DFT results

Task: estimate the PBE+U result for Ni₂O₄Zr (C2/c, monoclinic).
Answer: atomic volume 11.9 A^3/atom

Q: What does PBEsol give for Co₂GePt₂Si₃ (Pm, monoclinic)?
A: The Co-site bond length averaged over the 10 nearest neighbours is 2.510 Å.

Q: What does PBEsol give for AuInSn (Cm, monoclinic) (remark: doubtful)?
A: The avg. Fermi velocity vF is 10.59 10⁵ m/s.

Task: estimate the r²SCAN result for Ga₂Y (P6/mmm, hexagonal) (+1.5% uniaxial strain along [0001]).
Answer: density of states within about 0.2 eV of the Fermi energy 0.357 states/eV per atom, avg. Fermi velocity vF 6.853 10⁵ m/s and strain energy per atom 1.640 meV/atom

Task: estimate the LDA result for Al3As2Sb (I-4m2).
Answer: computed band-gap energy 1.04 eV

Q: What does PET-OMat-S (machine-learned potential) give for cubic calcium zirconate (Pm3̄m, cubic) (at 3 GPa) (remark: without LO-TO splitting)?
A: The highest Γ-point phonon frequency is 607 cm^-1.

Q: What does r²SCAN give for tribarium tungstate (R3̄, rhombohedral) (-0.8% biaxial strain in the (0001) plane)?
A: The strain energy per atom is 0.918 meV/atom and the average of the two in-plane principal stresses (tension taken as positive) is -0.827 GPa.

Q: What does PBE give for AsAuK₂ (Cmcm, orthorhombic) (+1% biaxial strain in the (001) plane)?
A: The strain energy per atom is 0.867 meV/atom and the average of the two in-plane principal stresses (tension taken as positive) is 0.437 GPa.

Task: estimate the r²SCAN result for SSe₃Sn₂ (P3̄m1, trigonal) (P-3m1 order with 25% unlike pairs).
Answer: computed minimum direct energy gap 1.190 eV

Task: estimate the HSE06 result for AlAs₄GaIn₂ (Pm, monoclinic) (+1.5% biaxial strain in the (100) plane).
Answer: computed minimum direct energy gap 0.579 eV

Task: estimate the r²SCAN result for Ca₃CrInO₆ (R3̄c, rhombohedral).
Answer: largest atomic spin magnetic moment 2.830 Bohr magnetons

In experiments on SnSSe (alloy, P-3m1), the band gap is 1.59 eV (nanostructure, diffuse reflectance).
Task: estimate the PBEsol result for SnSSe (R3m).
Answer: computed band-gap energy 0.43 eV

Task: estimate the PET-OMat-S (machine-learned potential) result for Co4FePt3 (I4/mmm).
Answer: minimum optical phonon frequency ω_min at the Γ point (imaginary modes negative) 39.47 cm^-1

Task: estimate the PBE result for B₅GaN₅P (P3m1, trigonal).
Answer: atomic volume 7.8 A^3/atom

Task: estimate the r²SCAN result for AlInMgO₄ (R3m, rhombohedral).
Answer: atomic volume 11.1 A^3/atom

Q: What does PBE give for Bi₃Pb (Cm, monoclinic)?
A: The density of states within about 0.2 eV of the Fermi energy is 0.656 states/eV per atom.